Simulation summary

Mo2SSe3 [P3m1, trigonal] was studied in GFN1-xTB (tight binding) (remark: doubtful: it relaxed to a cell whose proportions differ from the given one's by over 8%), where its mean atomic volume equals 19.6 A^3/atom. Ga2InLuO6 [Cm, monoclinic] was studied in MACE-MPA-0 (machine-learned potential), where its mean atomic volume equals 12.4 A^3/atom. Within DFT-PBEsol, As4B2Ba3 [P212121, orthorhombic] (pressure: 4 GPa) is found to have a mean atomic volume of 26.8 A^3/atom. wurtzite mercuric sulfide (uniaxial [11-20] strain of -1.2%) was studied in DFT-PBE, where its mean atomic volume equals 27.0 A^3/atom. As measured, unstrained HgS (F-43m) has a volume of 25.05 Å³/atom (diffraction). Within PET-MAD-S 1.6 (machine-learned potential), α-cristobalite GeO2 [P41212] is found to have a mean atomic volume of 14.7 A^3/atom. In the lab, GeO2 (P42/mnm) shows a volume of 9.21 Å³/atom (diffraction). AlBP2 [Cm] was studied in PET-OMAD-S (machine-learned potential), where its mean atomic volume equals 17.3 A^3/atom. AlInSc2Se6 [R3, rhombohedral] was studied in MACE-MPA-0 (machine-learned potential), where its mean atomic volume equals 24.0 A^3/atom. Within PET-MAD-S 1.6 (machine-learned potential), YF3 (yttrium trifluoride) [Fm-3m, cubic] is found to have a mean atomic volume of 10.5 A^3/atom. Experimentally, YF3 (Pnma) has a volume of 11.96 Å³/atom (diffraction). Mg2S4SeZn3 [R3m, rhombohedral] was studied in DFT-PBEsol, where its mean atomic volume equals 21.6 A^3/atom. Within SevenNet-0+D3(BJ) (machine-learned potential), Sr2SnZrO6 [Fm-3m] is found to have a mean atomic volume of 14.1 A^3/atom. Within DFT-PBEsol, PbAl2ZrO6 [P4/mmm] (at 12 GPa) is found to have a mean atomic volume of 9.7 A^3/atom. Within DFT (LDA), Cd4S2SeTe [P4mm, tetragonal] (remark: doubtful: it relaxed to a cell whose proportions differ from the given one's by over 8%) is found to have a mean atomic volume of 22.0 A^3/atom. Within PET-OMat-S (machine-learned potential), perovskite NO2SrTa [I4/mcm, tetragonal] (+1.5% equibiaxial strain in (100)) is found to have a mean atomic volume of 13.5 A^3/atom. SrTiO3 (STO) [P4/mbm, tetragonal] (+0.8% equibiaxial strain in (110)) was studied in DFT-PBEsol, where its mean atomic volume equals 12.0 A^3/atom. In the lab, unstrained SrTiO3 (Pm-3m) shows a volume of 11.91 Å³/atom (diffraction). Within DFT (r2SCAN), NaI [Fm-3m] is found to have a mean atomic volume of 33.5 A^3/atom. When it is measured, the volume is 33.90 Å³/atom (diffraction). MgS5Zn4 [R3m, rhombohedral] (+1% equibiaxial strain in (0001)) was studied in MACE-MPA-0 (machine-learned potential), where its mean atomic volume equals 21.1 A^3/atom. Within DFT-PBEsol, CuIn2Sn [C2/m, monoclinic] (pressure: 0.5 GPa) is found to have a mean atomic volume of 21.7 A^3/atom. Within revPBE, Hf3O8Zr [I-42m, tetragonal] is found to have a mean atomic volume of 11.6 A^3/atom. CHfPbSn [P3m1, trigonal] was studied in MACE-MPA-0 (machine-learned potential), where its mean atomic volume equals 22.0 A^3/atom. Within MACE-MPA-0 (machine-learned potential), BaSrTi2O6 (BST50) [Imm2, orthorhombic] is found to have a mean atomic volume of 12.9 A^3/atom. MgTe3Zn2 [Imm2, orthorhombic] was studied in MACE-MPA-0 (machine-learned potential), where its mean atomic volume equals 31.4 A^3/atom. Within MACE-MPA-0 (machine-learned potential), PtNi3Ge4 [Pm] (+1.5% biaxial strain in the (100) plane) is found to have a mean atomic volume of 14.8 A^3/atom. Ge3Si5 [Amm2, orthorhombic] (+1% equibiaxial strain in (100)) was studied in GFN1-xTB (tight binding), where its mean atomic volume equals 23.1 A^3/atom. Within PBE+D4, CsTlBr3 [Pm-3m] is found to have a mean atomic volume of 39.6 A^3/atom. Al2BaO6Zr [R32, rhombohedral] was studied in DFT (LDA), where its mean atomic volume equals 10.5 A^3/atom. Within optB88-vdW, 3R-tungsten disulphide [R3m, rhombohedral] (uniaxial [11-20] strain of +1.6%) is found to have a mean atomic volume of 18.6 A^3/atom. In the lab, unstrained WS2 (R3m) shows a volume of 17.74 Å³/atom (diffraction). wurtzite CdS [P63mc] was studied in DFT-PBEsol, where its mean atomic volume equals 24.8 A^3/atom. Experiment gives it a volume of 25.12 Å³/atom (diffraction). Within PBE+D3(BJ), Mo2S3Te [P3m1, trigonal] (uniaxial [0001] strain of +1.5%) is found to have a mean atomic volume of 19.0 A^3/atom. CdCoCr4O8 [F-43m, cubic] was studied in DFT (r2SCAN) (remark: not the ground state), where its mean atomic volume equals 11.0 A^3/atom. Within PBE+U, F6FeHgLi [P-31c, trigonal] is found to have a mean atomic volume of 13.2 A^3/atom. AgCu2Ni [P2, monoclinic] (+1.5% equibiaxial strain in (001)) was studied in SevenNet-0 (machine-learned potential), where its mean atomic volume equals 13.4 A^3/atom. Within DFT-PBE, AlGa2N4Sc [P3m1, trigonal] (+2.4% equibiaxial strain in (0001)) is found to have a mean atomic volume of 12.6 A^3/atom.